{"formula": "cubic GdN (gadolinium mononitride)", "sg": "#225", "xc": "r2SCAN+rVV10", "unit-cell parameter a [angstrom]": 4.958, "measured": "a = 4.986 Å (298 K)"}
{"formula": "pyrite-type manganese ditelluride", "xc": "AM05", "unit-cell parameter a [angstrom]": 6.356, "measured": "a = 6.95 Å (C2 (pyrite type), diffraction)"}
{"formula": "AlB2-type holmium diboride", "xc": "revPBE", "unit-cell parameter a [angstrom]": 3.298, "c [angstrom]": 3.851, "measured": "a = 3.281, c = 3.811 Å (hexagonal)"}
{"formula": "zero-dimensional perovskite Cs4PbBr6", "sg": "R-3c", "xc": "revPBE", "unit-cell parameter a [angstrom]": 14.563, "c [angstrom]": 17.987, "measured": "a = 13.722, c = 17.299 Å (293 K, diffraction)"}
{"formula": "alpha-titanium", "sg": "#194", "xc": "BEEF-vdW", "unit-cell parameter a [angstrom]": 2.934, "c [angstrom]": 4.648, "measured": "a = 2.95, c = 4.683 Å (α, hcp)"}
{"formula": "monoclinic Na2O12Se4Zn3", "sg": "#15", "xc": "MS2", "unit-cell parameter a [angstrom]": 12.321, "cell parameter along the b axis [angstrom]": 6.687, "c [angstrom]": 14.561, "∠(a, c) [degrees]": 89.77}
{"formula": "hexagonal Mo3Ni2O8", "sg": "#186", "xc": "r2SCAN", "unit-cell parameter a [angstrom]": 5.728, "c [angstrom]": 9.909, "measured": "a = 5.747, c = 9.863 Å (15 K, neutron powder diffraction)"}
{"formula": "orthorhombic CdEuGeS4", "sg": "#40", "xc": "PBE0", "unit-cell parameter a [angstrom]": 10.383, "cell parameter along the b axis [angstrom]": 10.282, "c [angstrom]": 6.462}
{"formula": "PrAlO3", "sg": "R-3c", "xc": "vdW-DF-cx", "unit-cell parameter a [angstrom]": 5.352, "c [angstrom]": 12.962, "measured": "a = 5.334, c = 12.97 Å"}
{"formula": "beta-gallium(II) sulfide", "xc": "r2SCAN0", "unit-cell parameter a [angstrom]": 3.582, "c [angstrom]": 16.121, "measured": "a = 3.586 Å (GaS type)"}
{"formula": "cotunnite (lead(II) chloride)", "sg": "#62", "xc": "BEEF-vdW", "unit-cell parameter a [angstrom]": 7.886, "cell parameter along the b axis [angstrom]": 4.637, "c [angstrom]": 9.567, "measured": "a = 7.608, b = 4.525, c = 9.03 Å (on the paper's own axes)"}
{"formula": "kagome Fe3Sn2", "xc": "r2SCAN+D3", "unit-cell parameter a [angstrom]": 5.310, "c [angstrom]": 19.736, "measured": "a = 5.344, c = 19.845 Å (rhombohedral)"}
{"formula": "ZnMn2O4", "sg": "I41/amd", "xc": "SCAN", "unit-cell parameter a [angstrom]": 5.694, "c [angstrom]": 9.222, "measured": "a = 8.092 Å (tetragonally distorted spinel)"}
{"formula": "hcp yttrium", "sg": "#194", "xc": "RPBE", "unit-cell parameter a [angstrom]": 3.701, "c [angstrom]": 5.751, "measured": "a = 3.645, c = 5.731 Å (α, hcp, 298 K)"}
{"formula": "Ru2TiGe", "sg": "Fm-3m", "xc": "r2SCAN", "unit-cell parameter a [angstrom]": 6.039, "measured": "a = 6.034 Å (polycrystal, 300 K, powder X-ray diffraction)"}
{"formula": "hexagonal LaBr3", "sg": "P63/m", "xc": "PBE", "unit-cell parameter a [angstrom]": 8.143, "c [angstrom]": 4.498, "measured": "a = 7.965, c = 4.512 Å"}
{"formula": "hexagonal ReB4 (rhenium tetraboride)", "sg": "#194", "xc": "r2SCAN0", "unit-cell parameter a [angstrom]": 2.909, "c [angstrom]": 10.744, "measured": "a = 2.93, c = 10.815 Å (hexagonal, puckered boron layers linked by B2 dumbbells, 300 K, synchrotron powder XRD)"}
{"formula": "triclinic Fe2B2O5 (iron pyroborate)", "sg": "#2", "xc": "LDA", "unit-cell parameter a [angstrom]": 3.003, "cell parameter along the b axis [angstrom]": 6.399, "c [angstrom]": 8.715, "interaxial angle alpha [degrees]": 102.37, "∠(a, c) [degrees]": 88.17, "γ [degrees]": 94.53, "measured": "a = 3.231, b = 6.157, c = 9.355 Å (single crystal, single-crystal diffraction, on the paper's own axes)"}
{"formula": "orthorhombic Ag2NbP2S8", "sg": "#62", "xc": "MS2", "unit-cell parameter a [angstrom]": 12.436, "cell parameter along the b axis [angstrom]": 26.677, "c [angstrom]": 6.769, "measured": "a = 12.219, b = 26.372, c = 6.752 Å (diffraction, on the paper's own axes)"}
{"formula": "tetragonal La5Si3", "sg": "#140", "xc": "vdW-DF2", "unit-cell parameter a [angstrom]": 8.204, "c [angstrom]": 14.466, "measured": "a = 7.976, c = 14.107 Å (diffraction)"}
{"formula": "rhombohedral As2LiSn2", "sg": "#166", "xc": "r2SCAN0", "unit-cell parameter a [angstrom]": 3.956, "c [angstrom]": 26.160}
{"formula": "orthorhombic O21Pb4Se6V2", "sg": "#43", "xc": "vdW-DF2", "unit-cell parameter a [angstrom]": 12.625, "cell parameter along the b axis [angstrom]": 25.766, "c [angstrom]": 13.408, "measured": "a = 12.215, b = 25.029 Å (single crystal, 296 K, single-crystal X-ray diffraction, on the paper's own axes)"}
{"formula": "alpha-beryllium bromide", "xc": "PBE", "unit-cell parameter a [angstrom]": 6.500, "cell parameter along the b axis [angstrom]": 11.895, "c [angstrom]": 5.588, "measured": "a = 5.569, b = 10.405, c = 5.543 Å (diffraction, on the paper's own axes)"}
{"formula": "orthorhombic Li4GeS4 (lithium thiogermanate)", "sg": "#62", "xc": "PBE+D3", "unit-cell parameter a [angstrom]": 13.858, "cell parameter along the b axis [angstrom]": 7.610, "c [angstrom]": 6.050, "measured": "a = 14.034, b = 7.755, c = 6.15 Å (diffraction, on the paper's own axes)"}